DFT results

compound & space group & system & functional & remark & result & lab value \\
\hline
NaNb(BO$_{3}$)$_{2}$ & R$\bar{3}$c & - & r²SCAN & - & calculated direct band gap 3.98 eV & - \\
GdGa$_{2}$ & P4$_{2}$/mmc & - & r²SCAN & - & modulus of rigidity (G) 59.3 GPa; elastic modulus (E) 143 GPa & - \\
YAcF$_{6}$ & P2$_{1}$/m & - & r2SCAN+rVV10 & - & modulus of rigidity (G) 39 GPa; elastic modulus (E) 105 GPa & - \\
LaMgRh$_{3}$Si & P$\bar{6}$m2 & - & r²SCAN & - & net magnetic moment μ 0.00 Bohr magnetons per atom & - \\
IO2 & C2 & - & r2SCAN+rVV10 & - & mass density 4.68 g/cm³; ΔE vs. competing phases 128 meV/atom; E$_{coh}$ 2.53 eV/atom & IO2 (P21/c): density = 4.97 g/cm³ \\
Al$_{3}$O$_{3}$(BO$_{3}$) & P6$_{3}$/m & - & HSE & - & calculated band gap E$_{g}$ 6.27 eV & - \\
LiCuPtI$_{6}$ & C2 & - & r2SCAN+rVV10 & - & formation energy per atom -0.43 eV/atom & - \\
Cs$_{2}$FeAs$_{2}$ & Ibam & - & r²SCAN & - & net magnetic moment μ 0.00 Bohr magnetons per atom & - \\
TlBr$_{2}$ & I4$_{1}$/a & - & GGA-PBE & - & formation energy per atom -0.64 eV/atom & - \\
CuFe$_{2}$VS$_{4}$ & Fmm2 & - & r2SCAN+rVV10 & - & formation energy per atom -0.67 eV/atom & - \\
Nb$_{3}$CN$_{2}$ & P$\bar{3}$m1 & - & GGA-PBE & - & net magnetic moment μ 0.00 Bohr magnetons per atom & - \\
Rb$_{2}$BiCuCl$_{6}$ & I4/m & - & HSEsol & - & calculated direct band gap 3.23 eV; mass density 4.02 g/cm³; ΔE vs. competing phases 26 meV/atom & - \\
BiOsO4 & C2/c & - & r2SCAN+rVV10 & - & largest local moment 1.11 Bohr magnetons; magnetic polarization J 0.00 T; lowest energy among non-FM spin configurations, referenced to FM -211 meV per magnetic atom & - \\
LiBiW$_{2}$O$_{8}$ & P2/c & - & r2SCANh & - & formation energy per atom -2.14 eV/atom & - \\
H$_{2}$As$_{4}$O$_{2}$S$_{3}$ & P1 & - & r2SCAN+D4 & - & volume 19.2 Å³/atom & - \\
TiFeCo$_{2}$ & Fm$\bar{3}$m & double counting: fixed, kelvin: 600 & PBEsol+DMFT at 600 K with a fixed double counting, paramagnetic & - & gap in the paramagnetic DMFT spectral function 0.0 eV; maximum persistent local moment μ$_{loc}$ (one Cartesian component, paramagnetic DMFT) 2.5 Bohr magnetons; largest equal-time local moment along one axis in DMFT 2.74 Bohr magnetons & - \\
K2P3 & Fmmm & - & HSE & - & calculated band gap E$_{g}$ 1.30 eV & - \\
Ca$_{3}$Pa$_{2}$Si$_{10}$ & R$\bar{3}$m & - & r²SCAN & the magnetic order is undecided & net magnetic moment μ 0.07 Bohr magnetons per atom & - \\
TiWFe$_{2}$B$_{2}$ & P$\bar{6}$2m & - & r²SCAN & - & formation energy per atom -0.47 eV/atom & - \\
Gd2MnFeC4 & Pm & - & r²SCAN & - & volume 12.8 Å³/atom & - \\
Ir$_{2}$MnAl & R$\bar{3}$m & - & r2SCAN with spin-orbit coupling, self-consistent & - & magnetic anisotropy energy density K calculated self-consistently with r²SCAN 13.76 MJ/m³; MAE per magnetic atom (r2SCAN, self-consistent) 4.703 meV & - \\
Cs3Co2(ClO4)Cl6 & Amm2 & - & r2SCAN+U+rVV10 & - & net magnetic moment μ 0.00 Bohr magnetons per atom & - \\
K2Cu2Cd(CN)6 & Cm & - & r²SCAN & - & volume 18.8 Å³/atom & - \\
NaBi$_{4}$CoO$_{8}$ & P$\bar{1}$ & without spin polarization & r2SCAN+U & - & formation energy per atom -1.34 eV/atom & - \\
α-P$_{4}$S$_{5}$ & - & - & r2SCAN+D4 & - & volume 24.6 Å³/atom & P4S5 (P21/m): volume = 23.20 Å³/atom (diffraction) \\
Mn$_{2}$FeGe & Cmcm & - & r²SCAN & - & formation energy per atom -0.10 eV/atom & - \\
FeAlO$_{3}$(OH) & C2/m & - & r2SCAN+rVV10 & - & formation energy per atom -2.02 eV/atom & - \\
Mn$_{4}$Fe$_{6}$O$_{13}$ & I$\bar{4}$3m & - & r2SCAN+U & - & calculated direct band gap 2.65 eV & - \\
CsTlHgSe2 & Pmc21 & - & r2SCAN+rVV10 & - & mass density 7.00 g/cm³; ΔE vs. competing phases 59 meV/atom; E$_{coh}$ 2.52 eV/atom & - \\
V$_{4}$ReGaC$_{4}$ & P$\bar{6}$m2 & - & r²SCAN & - & modulus of rigidity (G) 192 GPa; elastic modulus (E) 462 GPa & - \\
Sr$_{2}$PI$_{2}$ & C2/m & gap: HSE06, wavelength: 589, thickness: 500 & an independent-particle absorption spectrum (r2SCAN, shifted to HSE06's gap) & - & calculated offset of the absorption edge above E$_{g}$ 0.04 eV; refractive index n (λ = 589 nm) 2.24; birefringence value (Δn) at λ = 589 nm 0.317 & - \\
Y$_{3}$Ag$_{3}$Ga$_{8}$ & Immm & - & r²SCAN & - & formation energy per atom -0.51 eV/atom & - \\